Task: estimate the r2SCAN meta-GGA result for FePtAu [P4mm].
Answer: formation energy from the elements -0.17 eV atom⁻¹

Task: estimate the r2SCAN meta-GGA result for ZnNi3O4 [Pm-3m].
Answer: volumetric mass density 6.90 g/cm^3, energy above the convex hull of competing phases 30 meV per atom and cohesive energy of the solid 4.60 eV atom⁻¹

Task: estimate the r2SCAN meta-GGA result for CaGe2 [P-3m1].
Answer: calculated electronic band gap 0.00 eV

Q: What does HSE06 hybrid DFT give for BaSrHf2Te6 [Pmn21]?
A: The calculated electronic band gap is 0.27 eV.

Experimentally, NaVO3 (Cc) has a volume of 13.74 Å³/atom (diffraction).
Q: What does r2SCAN meta-GGA give for sodium trioxovanadate(V) (NaVO3) [Cm] (NSP calculation)?
A: The atomic volume is 12.3 Å³/atom.

As measured, FeCl3 (rhombohedral) has an ordered moment of 4.3 μB (for Fe, neutron diffraction).
Task: estimate the r²SCAN+U+rVV10 result for iron(III) chloride (FeCl3) [C2/c].
Answer: highest magnetic moment on any atom 3.89 μB, saturation magnetic polarisation J_s 0.00 T and ferromagnetic stabilization energy relative to the lowest competing magnetic order -11.7 meV per magnetic atom

Q: What does r2SCAN meta-GGA give for Rb2CoFeS4 [C2]?
A: The magnetic moment per atom is 0.12 μ_B/atom.

Q: What does DFT (PBE) give for HB3O5 [P21]?
A: The magnetic moment per atom is 0.00 μ_B/atom.

Task: estimate the a fit to the RPA's screening (on r²SCAN's bands) result for Rb2CaMgI6 [Fm-3m].
Answer: reciprocal screening length 1.13 Å⁻¹

Task: estimate the r²SCAN+rVV10 result for IrSbP [P21212].
Answer: formation energy from the elements -0.58 eV atom⁻¹

Q: What does r2SCAN meta-GGA give for YBS3 [R-3c]?
A: The formation energy from the elements is -1.38 eV atom⁻¹.

Q: What does r²SCAN with spin-orbit coupling, self-consistent give for ThFe3Al2 [Cmmm]?
A: The MCA constant K from self-consistent r2SCAN calculations is 2.54 MJ/m³ and the E_MCA per magnetic atom (self-consistent r2SCAN+SOC) is 0.525 meV.

Experimentally, Ga2O3 (R-3c) has a density of 6.4762 g/cm³ (α (corundum), 297 K, X-ray density). Experimentally, Ga2O3 (C2/m) has a cohesive energy of 4.94 eV per atom (heats of formation).
Q: What does r2SCAN meta-GGA give for alpha-Ga2O3 [R-3c]?
A: The volumetric mass density is 6.46 g/cm^3, the energy above the convex hull of competing phases is 18 meV per atom and the cohesive energy of the solid is 4.91 eV atom⁻¹.

Task: estimate the HSE06 hybrid DFT result for Li5BO4 [P21/m].
Answer: calculated electronic band gap 7.96 eV

Q: What does r²SCAN+rVV10 give for NiCoFe2Se8 [P-1]?
A: The volumetric mass density is 7.18 g/cm^3, the energy above the convex hull of competing phases is 22 meV per atom, the cohesive energy of the solid is 3.77 eV atom⁻¹ and the density of states at the Fermi energy is 0.23 per eV per atom.

Task: estimate the the Hubbard-I limit (on PBEsol, with multiplets scaled to measurement) result for Pb2EuSbO6 [R-3].
Answer: charge transfer energy Δ_CT from the occupied bands to the 4f shell 2.8 eV and Hubbard-I lanthanide valency 3

Task: estimate the r2SCAN meta-GGA result for Na3NiO3 [P-1].
Answer: magnetic moment per atom 0.00 μ_B/atom

Task: estimate the r2SCAN meta-GGA result for AgNiCl3 [R3c].
Answer: modulus of rigidity (G) 22 GPa and elastic modulus 58 GPa

Task: estimate the r2SCAN meta-GGA result for TaV2B6 [P6/mmm].
Answer: formation energy from the elements -0.74 eV atom⁻¹

Task: estimate the DFT (PBE) result for BaCaP2S6 [P21].
Answer: volumetric mass density 2.88 g/cm^3, energy above the convex hull of competing phases 8 meV per atom and cohesive energy of the solid 4.04 eV atom⁻¹

Q: What does r²SCAN+rVV10 give for Tl3WO3F3 [Cm]?
A: The magnetic moment per atom is 0.00 μ_B/atom.

Task: estimate the DFT-LDA result for Y3Mn2Se2 [R-3m].
Answer: formation energy from the elements -1.09 eV atom⁻¹

When LiVO3 (monoclinic, C2/c) is measured, the density is 3.0005 g/cm³.
Q: What does r²SCAN+rVV10 give for lithium metavanadate (LiVO3) [C2/m]?
A: The volumetric mass density is 2.72 g/cm^3, the energy above the convex hull of competing phases is 21 meV per atom and the cohesive energy of the solid is 5.55 eV atom⁻¹.

Task: estimate the r²SCAN+U result for SrCo4O8 [C2/m].
Answer: magnetic moment per atom 0.00 μ_B/atom